{"compound": "CuO (cupric oxide)", "space_group": "P4₂/mmc", "system": "-2.4% strain along [100], no Poisson relaxation", "method": "LDA", "remark": "without LO-TO splitting", "highest phonon wavenumber at q = 0 (without LO–TO splitting) [1/cm]": 570, "measured": "unstrained CuO (monoclinic (tenorite), C2/c): highest zone-centre phonon = 625 cm⁻¹ (powder, 300 K, Raman spectroscopy)"}
{"compound": "MoSi2-type Cr₂Al", "system": "+0.8% (110) biaxial strain", "method": "MACE-MPA-0 (machine-learned potential)", "mean atomic volume [Å^3/atom]": 12.9}
{"compound": "CsCl-type potassium hydride", "space_group": "Pm3̄m", "system": "+1.2% (001) biaxial strain", "method": "optPBE-vdW", "remark": "without LO-TO splitting", "highest phonon wavenumber at q = 0 (without LO–TO splitting) [1/cm]": 387}
{"compound": "YIrP2", "space_group": "I-4m2", "method": "HSE06", "computed electronic band gap [eV]": 0.00}
{"compound": "CSi11", "space_group": "Pmm2", "method": "r²SCANh", "remark": "doubtful", "computed direct band gap [eV]": 0.379}
{"compound": "AgAuSn₂", "space_group": "P4/mmm", "method": "HSE06", "lowest zone-centre optic mode frequency (negative when imaginary) [1/cm]": 24.47}
{"compound": "CoPtF₆", "space_group": "R3̄", "system": "-1.6% (101̄0) biaxial strain", "method": "SevenNet-l3i5 (machine-learned potential)", "mean atomic volume [Å^3/atom]": 13.0, "measured": "unstrained CoPtF6 (R-3): volume = 12.46 Å³/atom (diffraction)"}
{"compound": "MgCdAl4O8", "space_group": "F-43m", "method": "r2SCAN", "mean high-frequency relative permittivity": 3.162, "directionally averaged long-wavelength refractive index": 1.778, "optical anisotropy Δn (n_e − n_o)": 0.000}